{"formula": "ScNaAs₂O₇", "sg": "C2, no. 5", "case": "(001)-plane biaxial strain: +1%", "xc": "HSE06+BSE", "binding energy of the first direct exciton [eV]": 1.057, "E_X (lowest bright state) [eV]": 4.737, "589 nm refractive index with excitonic contributions included": 1.881}
{"formula": "SrB2O3F2", "sg": "P31m", "xc": "M05", "theoretical lowest direct bandgap [eV]": 11.06}
{"formula": "In4Ga3P3As4", "sg": "R3m", "case": "at 6 GPa", "xc": "HSE06", "(V − V_0)/V_0 [%]": -7.439}
{"formula": "CaF2", "sg": "Pnma", "xc": "r2SCAN", "lattice parameter along the a axis [angstrom]": 5.937, "b-axis length [angstrom]": 3.564, "c lattice constant [angstrom]": 6.996, "density [g/cm^3]": 3.503, "mean distance to the closest neighbouring atom [angstrom]": 2.318, "experimental value": "a = 6.018, b = 3.614, c = 7.023 Å (single crystal, single-crystal X-ray diffraction, on the paper's own axes); CaF2 (CaF2 type, Fm-3m): density 3.18 g/cm³"}
{"formula": "Mo₃TiAs₈", "sg": "Pm, no. 6", "xc": "PBEsol", "electronic DOS in a window of about ±0.4 eV centered on the Fermi energy [states/eV per atom]": 0.420}
{"formula": "In₄Pt₃Pd", "sg": "Im3̄m, no. 229", "case": "uniaxially strained by -0.75% along [110]", "xc": "HISS+SOC", "cell volume per atom [A^3/atom]": 17.4}
{"formula": "P", "sg": "R3̄m, no. 166", "case": "initial structure: C2/m", "xc": "vdW-DF3-opt2", "cell volume per atom [A^3/atom]": 18.0, "experimental value": "P (Cmce): volume 19.03 Å³/atom (293 K, diffraction)"}
{"formula": "Y₆AsP₄Bi", "sg": "C2/m, no. 12", "xc": "MACE-MPA-0 (machine-learned potential)", "cell volume per atom [A^3/atom]": 24.5}
{"formula": "Mn₂HgCdS₄", "sg": "I4̄2m, no. 121", "xc": "MACE-MPA-0 (machine-learned potential)", "isotropic shear modulus μ (Hill approximation) [GPa]": 13.39, "VRH-averaged elastic modulus E [GPa]": 36.94, "elastic stiffness coefficient c11 [GPa]": 57.88, "elastic stiffness coefficient c12 [GPa]": 46.97, "elastic stiffness coefficient c13 [GPa]": 45.14, "elastic stiffness coefficient c33 [GPa]": 68.07}
{"formula": "NiPdCoFe", "sg": "P2/m, no. 10", "xc": "PBEsol", "mean bond length between the Pd site and its 12 nearest neighbours [angstrom]": 2.560}
{"formula": "Ta₃Sr₄NaO₁₂", "sg": "Im3̄m, no. 229", "xc": "HSE06", "density [g/cm^3]": 6.864, "mean distance to the closest neighbouring atom [angstrom]": 2.141, "lattice parameter along the a axis [angstrom]": 8.124, "mean bond length between the Sr site and its 12 nearest neighbours [angstrom]": 2.874}
{"formula": "C6N4", "sg": "P21/c", "case": "at 8 GPa", "xc": "HSE03", "theoretical lowest direct bandgap [eV]": 2.240}
{"formula": "In₄SeS", "sg": "R3̄m, no. 166", "case": "4 GPa", "xc": "r2SCAN", "cell volume per atom [A^3/atom]": 24.1}
{"formula": "Sb₃Se₃O", "sg": "P6₃/m, no. 176", "xc": "SevenNet-0 (machine-learned potential)", "lowest zone-center optical phonon frequency (negative if imaginary) [cm⁻¹]": -57.15}
{"formula": "Fe₂SrS₆", "sg": "P3̄1m, no. 162", "xc": "PBEsol", "cell volume per atom [A^3/atom]": 20.1}
{"formula": "In₂Au₈Sb", "sg": "C2/m, no. 12", "xc": "PBEsol", "cell volume per atom [A^3/atom]": 19.4}
{"formula": "CaGe₂S₃", "sg": "P3̄m1, no. 164", "xc": "r2SCAN", "θ_D^el [K]": 418.4}
{"formula": "In4GaAsSb4", "sg": "Imm2", "case": "+0.8% biaxial strain in the (001) plane", "xc": "r2SCAN", "cell volume per atom [A^3/atom]": 32.8}
{"formula": "Zr4RuAu", "sg": "P4/mmm", "xc": "PET-OMat-S (machine-learned potential)", "lowest zone-center optical phonon frequency (negative if imaginary) [cm⁻¹]": 59.81}
{"formula": "Zn₂Ag₂Pb₃P₄", "sg": "P3̄m1, no. 164", "case": "at the lattice parameters of Ca₃Ag₂Zn₂P₄", "xc": "HSE06", "theoretical band gap [eV]": 0.00}
{"formula": "TlGeBiI₆", "sg": "P312, no. 149", "case": "at the lattice parameters of CsGeBiI₆", "xc": "HSE06", "electron band mass [m_e]": 0.38}
{"formula": "Al₇InN₂As₆", "sg": "Pmm2, no. 25", "xc": "PET-OMAD-S (machine-learned potential)", "B_0 [GPa]": 76}
{"formula": "Sn₂Ag₃Pd₄", "sg": "C2/m, no. 12", "xc": "PET-OMat-S (machine-learned potential)", "lowest zone-center optical phonon frequency (negative if imaginary) [cm⁻¹]": 51.52}
{"formula": "V₄Ta₃", "sg": "I4/mmm, no. 139", "xc": "PBEsol", "E_f [eV per atom]": 0.03}
{"formula": "Co3PdNi4", "sg": "Cm", "xc": "EAM (force field)", "lowest zone-center optical phonon frequency (negative if imaginary) [cm⁻¹]": 78.13}
{"formula": "C7H10O5", "sg": "P21", "case": "at 3 GPa", "xc": "r²SCAN+D3(BJ)", "remark": "doubtful: two programs disagree under rVV10", "electron band mass [m_e]": 3.86}
{"formula": "SrSc4Ga5", "sg": "P4/mmm", "xc": "BEEF-vdW", "E_f [eV per atom]": -0.52}
{"formula": "C₁₂H₈N₂Se₄", "sg": "P1̄, no. 2", "xc": "r²SCAN+D3(BJ)", "electron band mass [m_e]": 0.51}
{"formula": "In₄YLa₃", "sg": "P4/mmm, no. 123", "case": "uniaxially strained by +1.5% along [100]", "xc": "PBEsol", "electronic DOS in a window of about ±0.2 eV centered on the Fermi energy [states/eV per atom]": 0.559, "strain energy per atom [meV/atom]": 0.497, "tension-positive uniaxial stress [GPa]": 0.317}
{"formula": "BiAc₂Li₄Rb₂Sb₃", "sg": "Cm, no. 8", "xc": "r2SCAN", "cell volume per atom [A^3/atom]": 32.6}
{"formula": "Kr", "sg": "P63/mmc", "xc": "G0W0+BSE", "imaginary refractive index (193 nm)": 0.000}
{"formula": "TaCo3Si5", "sg": "Imm2", "xc": "MACE-MPA-0 (machine-learned potential)", "B_0 [GPa]": 175}